First-principles data

## Ca$_3$Au$_2$AgTl$_3$ (space group P$\bar{6}$2m)
SG4 results
volume: 23.8 Å3/atom

## Ba$_3$NiRu$_2$Ir$_3$As$_6$ (space group F222), +2.4% biaxial strain in the (100) plane
DFT (PBEsol) results
volume: 21.3 Å3/atom

## Pd$_2$Au$_5$AgHg (space group P$\bar{1}$), P-1 order with 0% unlike pairs
PET-MAD-S 1.6 (machine-learned potential) results
volume: 17.5 Å3/atom

## beta-Sn (space group I41/amd), +1.2% uniaxial strain along [001]
r2SCAN meta-GGA results
volume: 27.8 Å3/atom
experiment: unstrained Sn (I41/amd): volume = 27.06 Å³/atom (298 K, diffraction)

## HfWNbC3 (space group P3m1)
DFT (PBEsol) results
volume: 11.1 Å3/atom

## Ti$_4$NbCo$_5$ (space group P4/mmm), -1.6% biaxial strain in the (100) plane
SevenNet-0 (machine-learned potential) results
volume: 13.4 Å3/atom

## Mg4Sn3S7 (space group Imm2), at 1 GPa
r2SCAN meta-GGA results
volume: 20.6 Å3/atom

## TiSnS4 (space group P2/m)
optB88-vdW results
volume: 21.4 Å3/atom